First-principles data

r2SCAN+D3(BJ) gives a sheet of Mo$_{3}$VSe$_{7}$Te (Cm) (2-layer) (remark: doubtful) a workfunction of 5.63 eV.
DFT-r2SCAN gives an IrK₂Cl₂Br₄(001) slab (C2/m) (5.8 Å thin film) a workfunction of 6.01 eV.
DFT-PBEsol predicts that the (10-10) surface of MgTi2C (P63/mmc) (13.3 Å film) has a workfunction of 3.22 eV.
DFT-HSE06 gives MgLaRu(10$\bar{1}$0) (P$\bar{6}$2m) (12.5 Å thick film) a workfunction of 2.77 eV.
DFT-HSE06 predicts that ζ-Fe2N-type CV$_{2}$(001) (5.0 Å thick film) has a workfunction of 3.56 eV.
DFT-r2SCAN gives a (110) film of Fr$_{3}$Bi (around 10 angstroms thick, outermost francium swapped out for cesium) a workfunction of 2.21 eV.
DFT-HSE06 gives Ta$_{8}$Sn(100) (I4/mmm) (9.8 Å thick film) a workfunction of 4.01 eV.
DFT-PBEsol predicts that La$_{2}$Pd$_{6}$Al(0001) (R$\bar{3}$m) (5.8 Å thick film) has a workfunction of 4.22 eV.
DFT-HSE06 predicts that a (001) film of SrPd$_{4}$Bi$_{2}$ (thickness ≈ 11 Å, indices referred to the ordered cell, Sn substituted for the outermost Bi) has a workfunction of 3.93 eV.
DFT-PBEsol predicts that Rh$_{5}$NiIn$_{6}$(001) (P2/m) (13.7 Å thick film) (remark: doubtful: the k-mesh, or the interpolation on it, may be too coarse) has a workfunction of 4.66 eV.
optB88-vdW gives PdBiTe(001) (P2$_{1}$3) (10.0 Å thick film) a workfunction of 4.53 eV.
DFT-PBEsol gives cubic palladium diselenide(001) (9.3 Å thick film) a workfunction of 4.77 eV. Measurements on PdSe2 (puckered pentagonal layered, Pbca) find a work function of 4.88 eV (film, 20 layers, Kelvin probe force microscopy).
DFT-PBEsol predicts that BaMgAgGe$_{2}$(100) (I$\bar{4}$m2) (6.8 Å thick film) has a workfunction of 3.59 eV.
DFT-r2SCAN predicts that the (110) surface of Ta3Ru (Fm-3m) (6.8 Å film) has a workfunction of 4.63 eV.
DFT-r2SCAN gives Pd$_{6}$Cu$_{2}$Ge(10$\bar{1}$0) (P$\bar{6}$2m) (18.8 Å thick film) a workfunction of 4.74 eV.
rev-vdW-DF2 predicts that TaSnSe$_{2}$(11$\bar{2}$0) (P6$_{3}$/mmc) (6.8 Å thick film) has a workfunction of 4.47 eV.